Computed values

Task: estimate the MACE-MPA-0 (machine-learned potential) result for SrPbZrOsO6 (I-4).
Answer: E_form -2.25 eV/atom

Q: What does LDA give for Ga₃AlO₆ (Cm) (ε_[010] = +2%, uniaxial) (remark: doubtful)?
A: The hole effective mass mh* harmonically averaged over directions is 4.517 m_e.

Task: estimate the PBEsol result for Li2Sn2O5 (Ccc2) (+1.5% uniaxial strain along [010], other dimensions held).
Answer: average nearest-neighbor distance 1.942 Å, smallest first-neighbour distance of tin 1.914 Å and d_max from Sn to its first coordination shell 2.007 Å

Task: estimate the PET-OMat-S (machine-learned potential) result for Pb₂CGe (R3m).
Answer: bulk modulus 47 GPa

Q: What does PBE+D3(BJ) give for TiS₂ (P-3m1)?
A: The density of states within about 0.2 eV of the Fermi energy is 0.179 states/eV per atom and the avg. Fermi velocity vF is 3.335 10⁵ m/s.

Q: What does r²SCAN give for TiP-type ZrAs (remark: doubtful: it includes the strain energy of another functional's geometry)?
A: The E_form is -1.35 eV/atom.

Q: What does MACE-MPA-0 (machine-learned potential) give for TaNbAsP (Imm2) (+1.5% isotropic strain within the (001) plane)?
A: The strain energy is 8.534 meV atom⁻¹ and the mean biaxial stress (tension positive) is 5.381 GPa.

Q: What does PBE give for Mo₃Mn₂Al₆ (P-1)?
A: The largest on-site spin moment is 3.000 Bohr magnetons.

Q: What does r2SCAN+rVV10 give for Al3PAs2 (I-4m2)?
A: The modulus of rigidity (Hill average) is 46.77 GPa, the Young's modulus E in the Hill approximation is 118.1 GPa, the second-order elastic constant C11 is 154.7 GPa, the second-order elastic constant C12 is 32.32 GPa and the second-order elastic constant C13 is 61.52 GPa.

Task: estimate the revPBE result for Na2YAuBr6 (Fm-3m).
Answer: calculated lowest direct bandgap 2.433 eV

Task: estimate the GFN1-xTB (tight binding) result for Ga2PAs (Cm) (-1.6% uniaxial strain along [001]).
Answer: volume per atom 23.0 Å3/atom

In experiments on SnSb2Te4 (R-3m), the volume is 31.94 Å³/atom (diffraction).
Task: estimate the LDA result for SnSb₂Te₄ (R-3m).
Answer: volume per atom 31.2 Å3/atom